Compound; Space group; System; experiment; Theory; Result
ordered GaP0.75As0.25; P-4m2; (001) plane strained biaxially by -1.6%; -; DFT-LDA; strain perpendicular to the (001) plane 1.415 %
PtRhRu2; P3m1; -; -; GGA-PBEsol; E_form 0.03 eV/atom
AgH4YO4; P2/m; at the lattice parameters of AgH4BiO4; -; PBE0@PBE; calculated minimum direct band gap 4.143 eV
NiCo2PtSi8; C2/m; -; -; GGA-PBEsol; cell volume per atom 13.4 Å3/atom
TiNbCrN3; P3m1; -; -; GGA-PBEsol; total magnetic moment per atom 0.37 μB per atom
TiW2HfSi4; Pm; -; -; PET-OMat-S (machine-learned potential); softest optical mode frequency at q = 0 (negative if unstable) 78.97 cm-1
AlSb; F-43m; -; volume 28.86 Å³/atom (diffraction); GGA-PBEsol; cell volume per atom 29.3 Å3/atom
InSbTe3; Immm; at the lattice parameters of BiSbTe3; -; GGA-PBE; "average distance from each atom to its closest neighbor 3.112 Å; ⟨d⟩ from the In site to its 6 NNs 3.194 Å"
ordered Ga0.5Al0.5N; Pmn21; -; -; DFT-LDA; cell volume per atom 10.7 Å3/atom
NbYO4; P21; under uniaxial strain of +1.5% in the [001] direction; -; GGA-PBEsol; "harmonic average of the effective mass of holes over crystal directions 1.785 m0; energy difference ΔE with respect to the unstrained lattice 1.403 meV atom⁻¹; σ_uniaxial (tensile > 0) 2.597 GPa"
Pb2NaCsBr6; P4/mmm; -; -; PET-MAD-S 1.6 (machine-learned potential); cell volume per atom 41.2 Å3/atom
Sn2GeSiO8; Cmmm; (010) plane strained biaxially by -1%; -; MACE-MPA-0 (machine-learned potential); "energy difference ΔE with respect to the unstrained lattice 4.229 meV atom⁻¹; average in-plane stress (tensile positive) -6.513 GPa"